monoclinic PdRu3Ge2Si2 (Pm) by SevenNet-l3i5 (machine-learned potential) (remark: without LO-TO splitting) → top zone-centre optical mode 368 cm-1
InAlGe (P63/mmc) by PET-OMat-S (machine-learned potential) (remark: doubtful: it relaxed to a cell whose proportions differ from the given one's by over 8%; without LO-TO splitting) → top zone-centre optical mode 314 cm-1
CdAl2SnO6 (P-3m1) by MACE-MPA-0+D3(BJ) (machine-learned potential) (remark: without LO-TO splitting) → top zone-centre optical mode 803 cm-1
trigonal K2AgBr3 (P-3m1) by PET-MAD-S 1.6 (machine-learned potential) (remark: without LO-TO splitting) → top zone-centre optical mode 162 cm-1
tetragonal BaSrGe2O6 (P4/mmm) by DFT (PBE) (remark: without LO-TO splitting) → top zone-centre optical mode 633 cm-1
sapphire (Al2O3), pressure: 5 GPa by rigid-ion Morse (force field) (remark: without LO-TO splitting) → top zone-centre optical mode 945 cm-1; vs lab value: Al2O3 (corundum, R-3c) at ambient pressure: highest zone-centre phonon 751 cm⁻¹ (ceramic, Raman backscattering)
orthorhombic WTaNbMo3 (Cmm2) by PET-OMat-S (machine-learned potential) (remark: without LO-TO splitting) → top zone-centre optical mode 236 cm-1
cubic LaB6 (Pm-3m) by PET-OMat-S (machine-learned potential) (remark: without LO-TO splitting) → top zone-centre optical mode 1263 cm-1; vs lab value: highest zone-centre phonon 1258 cm⁻¹ (A1g, highest Raman-active mode, Raman scattering)
trigonal MgZn2S3 (P3m1), under biaxial strain of +3% in the (0001) plane, other dimensions fixed by PET-OMAD-S+D3(BJ) (machine-learned potential) (remark: without LO-TO splitting) → top zone-centre optical mode 363 cm-1
monoclinic WHf2SnS8 (C2/m) by PET-OMAD-S (machine-learned potential) (remark: without LO-TO splitting) → top zone-centre optical mode 348 cm-1
trigonal MgZn3S4 (P3m1), under biaxial strain of +1.5% in the (0001) plane, other dimensions fixed by DFT (PBEsol) (remark: without LO-TO splitting) → top zone-centre optical mode 375 cm-1
rock-salt ScN, -1% (001) biaxial strain by DFT (PBEsol) (remark: without LO-TO splitting) → top zone-centre optical mode 340 cm-1; vs lab value: ScN (Fm-3m): highest zone-centre phonon 340.7 cm⁻¹ (film, spectroscopic ellipsometry)
tetragonal TiCoAl2 (I4/mmm) by SevenNet-0 (machine-learned potential) (remark: without LO-TO splitting) → top zone-centre optical mode 314 cm-1
orthorhombic PtCoNiSi6 (Imm2) by PET-OMat-S (machine-learned potential) (remark: without LO-TO splitting) → top zone-centre optical mode 402 cm-1
TiSiO4 (I-4) by DFT (PBE) (remark: without LO-TO splitting) → top zone-centre optical mode 1054 cm-1
NbP (Fm-3m) by DFT (PBE) (remark: without LO-TO splitting) → top zone-centre optical mode 280 cm-1; vs lab value: NbP (I41md): highest zone-centre phonon 391 cm⁻¹ (single crystal, Raman at room temperature)
hexagonal TiS (P-6m2) by PET-OMAD-S (machine-learned potential) (remark: without LO-TO splitting) → top zone-centre optical mode 392 cm-1
rhombohedral PtPdNi4 (R-3m) by PET-OMat-S (machine-learned potential) (remark: without LO-TO splitting) → top zone-centre optical mode 242 cm-1
tetragonal NbZrC2 (P4/mmm) by DFT (PBEsol) (remark: without LO-TO splitting) → top zone-centre optical mode 629 cm-1
rock-salt TiN (Fm-3m), -3.6% uniaxial strain along [111], other dimensions held by MEAM (force field) (remark: without LO-TO splitting) → top zone-centre optical mode 501 cm-1
tetragonal BaFe2PSb (I4mm) by MACE-MPA-0 (machine-learned potential) (remark: without LO-TO splitting) → top zone-centre optical mode 357 cm-1
orthorhombic SiGe (Ama2), [001]–[010] shear strain: +4.5% by Tersoff (force field) (remark: without LO-TO splitting) → top zone-centre optical mode 505 cm-1; vs lab value: Si0.5Ge0.5 (diamond-type random alloy, Fd-3m): highest zone-centre phonon 490 cm⁻¹ (film, 300 K, Raman scattering)
tetragonal W3MoO12 (P4/mmm) by PET-MAD-S 1.6 (machine-learned potential) (remark: without LO-TO splitting) → top zone-centre optical mode 965 cm-1
BiF3 (Fm-3m) by DFT-LDA (remark: without LO-TO splitting) → top zone-centre optical mode 364 cm-1
MgCdSn2O6 (R3), at 4 GPa by DFT (PBE) (remark: without LO-TO splitting) → top zone-centre optical mode 613 cm-1
rhombohedral ScInN2 (R-3m), under biaxial strain of +1.5% in the (0001) plane, other dimensions fixed by PET-OMat-S+D3(BJ) (machine-learned potential) (remark: without LO-TO splitting) → top zone-centre optical mode 545 cm-1
trigonal Ti2N (P-3m1) by GFN1-xTB (tight binding) (remark: without LO-TO splitting) → top zone-centre optical mode 364 cm-1
alpha-quartz SiO2 (P3_221), +2% (0001) biaxial strain by BKS (force field) (remark: without LO-TO splitting) → top zone-centre optical mode 1227 cm-1; vs lab value: unstrained SiO2 (P3221): highest zone-centre phonon 1157 cm⁻¹ (1.5 K, infrared reflectivity fit)
orthorhombic WMo (Cmme), +0.8% (001) biaxial strain by EAM (force field) (remark: without LO-TO splitting) → top zone-centre optical mode 271 cm-1
rhombohedral Al2PAs (R3m), -1% (0001) biaxial strain by DFT (PBEsol) (remark: without LO-TO splitting) → top zone-centre optical mode 422 cm-1
tetragonal Nb2RuCu (P4mm) by DFT (PBEsol) (remark: without LO-TO splitting) → top zone-centre optical mode 237 cm-1
orthorhombic CoNi2Cu4 (Imm2) by MACE-MPA-0 (machine-learned potential) (remark: without LO-TO splitting) → top zone-centre optical mode 244 cm-1